{"formula": "tetragonal Mn2FePd5As", "sg": "I-4m2, no. 119", "xc": "r2SCAN", "maximum local moment m_max [μB]": 4.09, "μ_0M [T]": 0.00, "magnitude of the spin polarisation P at the Fermi energy [%]": 0.0, "ferromagnetic stabilization energy relative to the lowest competing magnetic order [meV per magnetic atom]": -135}
{"formula": "monoclinic CuFeF6", "sg": "P2_1/m, no. 11", "xc": "r2SCAN", "maximum local moment m_max [μB]": 3.84, "μ_0M [T]": 0.00, "ferromagnetic stabilization energy relative to the lowest competing magnetic order [meV per magnetic atom]": -61}
{"formula": "tetragonal MnInSb2", "sg": "I-42d, no. 122", "xc": "r2SCAN", "maximum local moment m_max [μB]": 4.09, "μ_0M [T]": 0.36, "magnitude of the spin polarisation P at the Fermi energy [%]": 100, "ferromagnetic stabilization energy relative to the lowest competing magnetic order [meV per magnetic atom]": 114}
{"formula": "CsHgCoF6", "sg": "I-4m2", "xc": "r2SCAN+U", "maximum local moment m_max [μB]": 3.09, "μ_0M [T]": 0.00, "ferromagnetic stabilization energy relative to the lowest competing magnetic order [meV per magnetic atom]": -23.4}
{"formula": "orthorhombic CuPdO2", "sg": "Pmna, no. 53", "xc": "PBE", "maximum local moment m_max [μB]": 0.41, "μ_0M [T]": 0.00, "ferromagnetic stabilization energy relative to the lowest competing magnetic order [meV per magnetic atom]": -33.9}
{"formula": "tetragonal Sr2CuO2F2", "sg": "I4/mmm, no. 139", "xc": "r2SCAN+rVV10", "maximum local moment m_max [μB]": 0.47, "μ_0M [T]": 0.00, "ferromagnetic stabilization energy relative to the lowest competing magnetic order [meV per magnetic atom]": -33}
{"formula": "Li3CrO4", "sg": "Pmn21", "xc": "r2SCAN", "maximum local moment m_max [μB]": 0.76}
{"formula": "cubic FeCoP", "sg": "F-43m, no. 216", "xc": "PBE", "maximum local moment m_max [μB]": 2.76, "μ_0M [T]": 1.16, "magnitude of the spin polarisation P at the Fermi energy [%]": 7, "ferromagnetic stabilization energy relative to the lowest competing magnetic order [meV per magnetic atom]": 73}
{"formula": "triclinic RbCuFeF6", "sg": "P1, no. 1", "xc": "r2SCAN", "maximum local moment m_max [μB]": 3.95, "μ_0M [T]": 0.00, "ferromagnetic stabilization energy relative to the lowest competing magnetic order [meV per magnetic atom]": -57}
{"formula": "orthorhombic MgTiNbSn", "sg": "Ama2, no. 40", "xc": "r2SCAN", "maximum local moment m_max [μB]": 0.36, "μ_0M [T]": 0.00, "magnitude of the spin polarisation P at the Fermi energy [%]": 0.0, "ferromagnetic stabilization energy relative to the lowest competing magnetic order [meV per magnetic atom]": -2}
{"formula": "rhombohedral MnCr2VSe6", "sg": "R-3, no. 148", "xc": "r2SCAN", "maximum local moment m_max [μB]": 4.16, "μ_0M [T]": 0.67, "magnitude of the spin polarisation P at the Fermi energy [%]": 100, "ferromagnetic stabilization energy relative to the lowest competing magnetic order [meV per magnetic atom]": 15}
{"formula": "orthorhombic Dy2CrSbO7", "sg": "Imma, no. 74", "xc": "r2SCAN+U", "remark": "4f moments left out; the magnetic order is undecided", "maximum local moment m_max [μB]": 2.48, "μ_0M [T]": 0.27, "ferromagnetic stabilization energy relative to the lowest competing magnetic order [meV per magnetic atom]": 0.0}
{"formula": "tetragonal TiNbSi", "sg": "P4/nmm, no. 129", "xc": "r2SCAN", "maximum local moment m_max [μB]": 0.42, "μ_0M [T]": 0.00, "magnitude of the spin polarisation P at the Fermi energy [%]": 0.0, "ferromagnetic stabilization energy relative to the lowest competing magnetic order [meV per magnetic atom]": -6.3}
{"formula": "RbEuAu3", "sg": "Imm2", "xc": "r2SCAN", "maximum local moment m_max [μB]": 6.93, "μ_0M [T]": 0.63, "magnitude of the spin polarisation P at the Fermi energy [%]": 28, "ferromagnetic stabilization energy relative to the lowest competing magnetic order [meV per magnetic atom]": 11}
{"formula": "cubic YScMgCd", "sg": "F-43m, no. 216", "xc": "r2SCAN", "maximum local moment m_max [μB]": 0.11, "μ_0M [T]": 0.03, "magnitude of the spin polarisation P at the Fermi energy [%]": 22, "ferromagnetic stabilization energy relative to the lowest competing magnetic order [meV per magnetic atom]": 1}
{"formula": "orthorhombic La2Ni2O5", "sg": "Pbam, no. 55", "xc": "r2SCAN", "maximum local moment m_max [μB]": 1.40, "μ_0M [T]": 0.00, "ferromagnetic stabilization energy relative to the lowest competing magnetic order [meV per magnetic atom]": -133}
{"formula": "monoclinic Fe2O(PO4)", "sg": "C2/c, no. 15", "lab value": "Fe2O(PO4) (Pnma): ordered moment 4.22 μB (for Fe, the larger of two iron sites, at 12.1 K)", "xc": "PBE0", "maximum local moment m_max [μB]": 3.97, "μ_0M [T]": 0.00}
{"formula": "tetragonal Fe4Rh5", "sg": "P4/mmm, no. 123", "xc": "r2SCAN", "maximum local moment m_max [μB]": 3.45, "μ_0M [T]": 1.78, "magnitude of the spin polarisation P at the Fermi energy [%]": 44, "ferromagnetic stabilization energy relative to the lowest competing magnetic order [meV per magnetic atom]": 53}
{"formula": "cubic ZrFe4Pt", "sg": "F-43m, no. 216", "xc": "r2SCAN", "maximum local moment m_max [μB]": 2.68, "μ_0M [T]": 1.38, "magnitude of the spin polarisation P at the Fermi energy [%]": 63, "ferromagnetic stabilization energy relative to the lowest competing magnetic order [meV per magnetic atom]": 110.1}
{"formula": "KFe2Cr2O7", "sg": "P312", "xc": "r2SCAN+U", "maximum local moment m_max [μB]": 3.67, "μ_0M [T]": 0.00, "ferromagnetic stabilization energy relative to the lowest competing magnetic order [meV per magnetic atom]": -155.5}
{"formula": "cubic MnIrBe2", "sg": "Fm-3m, no. 225", "xc": "r2SCAN", "maximum local moment m_max [μB]": 3.35, "μ_0M [T]": 0.00, "magnitude of the spin polarisation P at the Fermi energy [%]": 0.0, "ferromagnetic stabilization energy relative to the lowest competing magnetic order [meV per magnetic atom]": -27}
{"formula": "tetragonal Pb2FeMoO6", "sg": "I4mm, no. 107", "xc": "r2SCAN+rVV10", "maximum local moment m_max [μB]": 3.71, "μ_0M [T]": 0.37, "magnitude of the spin polarisation P at the Fermi energy [%]": 100, "ferromagnetic stabilization energy relative to the lowest competing magnetic order [meV per magnetic atom]": 64}
{"formula": "tetragonal AgF4", "sg": "I4/mmm, no. 139", "xc": "PBE", "maximum local moment m_max [μB]": 0.12, "μ_0M [T]": 0.05, "magnitude of the spin polarisation P at the Fermi energy [%]": 80, "ferromagnetic stabilization energy relative to the lowest competing magnetic order [meV per magnetic atom]": 5}
{"formula": "monoclinic Cr3O8", "sg": "P2_1/c, no. 14", "xc": "r2SCAN+U", "maximum local moment m_max [μB]": 1.65, "μ_0M [T]": 0.00, "ferromagnetic stabilization energy relative to the lowest competing magnetic order [meV per magnetic atom]": -3}
{"formula": "FeHf2Ta3O12", "sg": "I-4m2", "xc": "PBE", "maximum local moment m_max [μB]": 3.24, "μ_0M [T]": 0.18, "magnitude of the spin polarisation P at the Fermi energy [%]": 58, "ferromagnetic stabilization energy relative to the lowest competing magnetic order [meV per magnetic atom]": 0.0}
{"formula": "tetragonal LaUO4", "sg": "I4_1/amd, no. 141", "xc": "r2SCAN", "maximum local moment m_max [μB]": 0.97, "μ_0M [T]": 0.14, "ferromagnetic stabilization energy relative to the lowest competing magnetic order [meV per magnetic atom]": 4}
{"formula": "tetragonal BaSrRu2O6", "sg": "P4/mmm, no. 123", "xc": "r2SCAN", "maximum local moment m_max [μB]": 1.19, "ferromagnetic stabilization energy relative to the lowest competing magnetic order [meV per magnetic atom]": 18}
{"formula": "tetragonal Li2GdGaSe4", "sg": "I-42m, no. 121", "xc": "r2SCAN+rVV10", "maximum local moment m_max [μB]": 7.02, "μ_0M [T]": 0.00, "ferromagnetic stabilization energy relative to the lowest competing magnetic order [meV per magnetic atom]": -4}
{"formula": "tetragonal CuMn2InTe4", "sg": "I-42m, no. 121", "xc": "r2SCAN", "maximum local moment m_max [μB]": 4.33, "μ_0M [T]": 0.00, "ferromagnetic stabilization energy relative to the lowest competing magnetic order [meV per magnetic atom]": -67}
{"formula": "tetragonal Y2CrO4", "sg": "I4/mmm, no. 139", "xc": "r2SCAN+U", "maximum local moment m_max [μB]": 2.83, "μ_0M [T]": 0.00, "ferromagnetic stabilization energy relative to the lowest competing magnetic order [meV per magnetic atom]": -128}
{"formula": "hexagonal CsMn3O4", "sg": "P-62c, no. 190", "xc": "r2SCAN+U", "maximum local moment m_max [μB]": 3.83, "μ_0M [T]": 0.32, "magnitude of the spin polarisation P at the Fermi energy [%]": 100, "ferromagnetic stabilization energy relative to the lowest competing magnetic order [meV per magnetic atom]": -36}
{"formula": "tetragonal V3Ni3Pt4Be2", "sg": "I-4m2, no. 119", "xc": "r2SCAN", "maximum local moment m_max [μB]": 1.37, "μ_0M [T]": 0.00, "magnitude of the spin polarisation P at the Fermi energy [%]": 0.0, "ferromagnetic stabilization energy relative to the lowest competing magnetic order [meV per magnetic atom]": -42.5}